At the PBE level, NiSi2 in Fm-3m shows a DOS within ~0.2 eV of E_F of 0.298 states/eV per atom, a mean Fermi speed of 6.908 10⁵ m/s, a direction-averaged Drude plasma frequency of 5.691 eV and a ⟨ρλ⟩ (orientational average) of 12.39 10⁻¹⁶ Ω m². Experiment gives NiSi2 (Fm-3m) a plasma energy of 4.6 eV. According to PBE, hcp Zn in P63/mmc (at 12 GPa) has a DOS within ~0.2 eV of E_F of 0.193 states/eV per atom.